DFT results

Compound	Space group	System	Theory	Remark	Result	measured
monoclinic PbP2O6	C2/m	-	HSEsol	-	lowest optical phonon at the zone centre (negative if imaginary) -520.3 cm⁻¹	-
rhombohedral CsAuF6	R-3m	+1% biaxial strain in the (0001) plane, other dimensions held	PBE0-1/3+SOC	-	calculated band gap 6.47 eV	-
tetragonal MgZr3N4	I4/mmm	-	OFR2	-	density of states within about 0.2 eV of the Fermi level 0.222 states/eV per atom	-
monoclinic Zn5NiO6	C2/m	-	HSE06	-	lattice constant a 5.217 Å; lattice constant b 9.033 Å; lattice constant c 5.217 Å; density 6.902 g/cm³; mean distance to the nearest neighbour 2.115 Å; β of the conventional cell 109.5 °	-
ScHfNO2	I212121	-	PBEsol	-	volume 12.0 Å³ per atom	-
La2Sc3P4As	Imm2	+2.4% biaxial strain in the (010) plane, other dimensions held	PBEsol	-	lowest optical phonon at the zone centre (negative if imaginary) 61.53 cm⁻¹	-
trigonal RuCo3Ni2	P3m1	-	LDA (VWN)	-	density of states within about 0.2 eV of the Fermi level 1.213 states/eV per atom; spin polarisation near the Fermi level -48.44 %; largest spin moment on one atom 1.690 μB	-
orthorhombic CaTiO3	-	-	PBEsol	-	static dielectric constant 505.5	static permittivity 162 (ceramic, at 1.5 GHz)
tetragonal BaPdInAl2	I4mm	-	HSE06	-	calculated band gap 0.00 eV	-
GaBrCl2	P1	-	N12-SX	-	calculated band gap 4.42 eV	-
monoclinic Ga2B2N3As	Cm	-	HSE06	-	calculated band gap 0.93 eV	-
orthorhombic Cs2TlCl3	Immm	-1.5% biaxial strain in the (001) plane	HSE06	-	calculated band gap 5.01 eV	-
rhombohedral MgPb3S2Se2	R3m	-	MACE-MPA-0 (machine-learned potential)	-	lowest optical phonon at the zone centre (negative if imaginary) 31.06 cm⁻¹	-
Pb2Sn2SeTe3	R-3m	-	PBEsol	-	lowest optical phonon at the zone centre (negative if imaginary) 34.40 cm⁻¹	-
tetragonal CdCN2	I-42d	-0.75% biaxial strain in the (100) plane	PET-OMAD-S+D3(BJ) (machine-learned potential)	-	volume 15.9 Å³ per atom	unstrained CdCN2 (R-3m): volume 13.10 Å³/atom (diffraction)
hexagonal ScInS2	P63/mmc	-	PET-OMAD-S (machine-learned potential)	-	formation energy -1.36 eV per atom	-
cubic TaMn4Ru	F-43m	-2% biaxial strain in the (111) plane	MACE-MPA-0 (machine-learned potential)	-	volume 12.2 Å³ per atom	-
orthorhombic BaAg2NbS4	I222	-	MACE-MPA-0 (machine-learned potential)	doubtful: it relaxed to a cell whose proportions differ from the given one's by over 8%	volume 25.2 Å³ per atom	-
Li5Cl4F	R-3m	-	PBEsol	-	hole mass (harmonic mean over directions) 1.420 m_e	-
HfSnO4	I41/amd	-	PBEsol	-	calculated smallest direct gap 2.488 eV	-
Hf2ZnN	P63/mmc	-	HSE06	-	density of states within about 0.2 eV of the Fermi level 0.265 states/eV per atom	-
monoclinic KAgBiCl6	C2	-	PBEsol	-	shear modulus (Hill average) 3.74 GPa; Young's modulus (Hill average) 10.15 GPa; Poisson's ratio (Hill average) 0.358; longitudinal speed of sound in a polycrystal 2.228 km/s; transverse speed of sound in a polycrystal 1.049 km/s; elastic Debye temperature 112.0 K	-
orthorhombic LaBiIn2O6	Imm2	-	optB88-vdW	-	formation energy -2.13 eV per atom	-
hexagonal Mo4Ni3	P6/mmm	-	BLYP	doubtful: it includes the strain energy of another functional's geometry	formation energy 0.07 eV per atom	-